Calculated properties

| formula | symmetry | system | theory | remark | result | lab value |
|---|---|---|---|---|---|---|
| rhombohedral tetraaluminium tricarbide | - | -4.5% uniaxial strain along [1-100] | CHGNet 0.3.0 (machine-learned potential) | - | volume 11.4 Å³/atom | unstrained Al4C3 (R-3m): volume 11.42 Å³/atom (diffraction) |
| yttrium hypocarbide electride | #166 | - | DFT (PBEsol) | - | volume 22.3 Å³/atom | volume 22.71 Å³/atom (diffraction) |
| CdHg2ZnTe4 | P-4m2 | -1% biaxial strain in the (110) plane | PET-OMat-S (machine-learned potential) | - | energy relative to the unstrained cell 0.977 meV/atom; mean in-plane stress, positive in tension -0.437 GPa | - |
| BiSe2 | P-1 | - | rVV10 | without LO-TO splitting | highest zone-center phonon frequency 226 cm-1 | - |
| tetragonal Al2S2Se | #109 | - | DFT (PBEsol) | - | lowest optical phonon at the zone centre (negative if imaginary) 58.43 cm⁻¹; mean electronic relative permittivity 4.910; mean lattice thermal conductivity at 300 K 3.631 W/(m K); lattice thermal conductivity across the c axis at 300 K 3.604 W/(m K); lattice thermal conductivity along the c axis at 300 K 3.683 W/(m K); mean lattice thermal conductivity at 300 K with a single isotope of each element 3.669 W/(m K) | - |
| orthorhombic Al2GaMgSr | #44 | - | hybrid DFT (HSE06) | doubtful: it includes the strain energy of another functional's geometry | formation energy -0.32 eV/atom | - |
| triclinic As2BeMgP2Sn2 | #1 | - | TPSS | - | formation energy -0.27 eV/atom | - |
| tetragonal MoPt2Zn | #123 | - | PET-OMat-S (machine-learned potential) | - | lowest optical phonon at the zone centre (negative if imaginary) 88.01 cm⁻¹ | - |
| cubic TaW2 | #227 | - | SOGGA | - | formation energy 0.09 eV/atom | - |
| rhombohedral BaF6W | #166 | on the lattice of BaPbF6 | DFT (r2SCAN) | - | mean distance to the nearest neighbour 2.050 Å; mean distance from the W site to its 6 nearest neighbours 1.956 Å | - |
| hexagonal Br2ILi | #194 | +2% uniaxial strain along [1-100] | DFT (r2SCAN) | - | mean transverse strain -0.387 % | - |
| monoclinic B3InN4 | #8 | +1% biaxial strain in the (001) plane | GW (G₀W₀@r2SCAN) | - | computed smallest direct gap 1.870 eV | - |
| rhombohedral ordered Mg0.5Hg0.5S | #166 | +0.5% biaxial strain in the (0001) plane | HSE06+BSE | - | refractive index at 589 nm with excitons 2.695 | - |
| orthorhombic PtRuY2Zn | #44 | - | PET-OMat-S (machine-learned potential) | - | bulk modulus 108 GPa | - |
| rhombohedral GaScSe6Zn3 | #160 | - | DFT (PBEsol) | without LO-TO splitting | highest zone-center phonon frequency 290 cm-1 | - |
| tetragonal AgGaHg2S4 | #121 | - | DFT (r2SCAN) | - | hole mass (harmonic mean over directions) 0.287 m_e; highest zone-centre vibration of the computed cell 331.9 cm⁻¹ | - |
| rhombohedral yttrium indate | #161 | - | DFT (PBEsol) | - | volume 13.5 Å³/atom | YInO3 (P63cm): volume 13.86 Å³/atom (diffraction) |
| NbWMoSi6 | Fmm2 | - | DFT (PBEsol) | without LO-TO splitting | highest zone-center phonon frequency 413 cm-1 | - |
| trigonal Al6AsP2Sb3 | #156 | -3% biaxial strain in the (11-20) plane | vdW-DF3-opt2 | - | energy relative to the unstrained cell 18.16 meV/atom; mean in-plane stress, positive in tension -3.719 GPa | - |
| tetragonal Co2GeS4 | #121 | - | PET-OMat-S (machine-learned potential) | doubtful: it relaxed to a cell whose proportions differ from the given one's by over 8% | formation energy -0.23 eV/atom | - |
| trigonal CdI6Sr2 | #162 | - | r2SCAN+D4 | - | hole mass (harmonic mean over directions) 0.832 m_e | - |
| triclinic AgInMnS3 | #1 | +2% biaxial strain in the (001) plane | SevenNet-l3i5 (machine-learned potential) | - | volume 24.4 Å³/atom | - |
| tetragonal CaGeZn | #129 | - | DFT (PBEsol) | without LO-TO splitting | highest zone-center phonon frequency 209 cm-1 | - |
| sphalerite-type cadmium(II) selenide | - | +2% biaxial strain in the (110) plane, other dimensions held | hybrid DFT (HSE06) | - | computed smallest direct gap 1.349 eV; energy relative to the unstrained cell 7.477 meV/atom; mean in-plane stress, positive in tension 2.124 GPa | unstrained CdSe (zincblende, F-43m): band gap 1.7 eV (300 K) |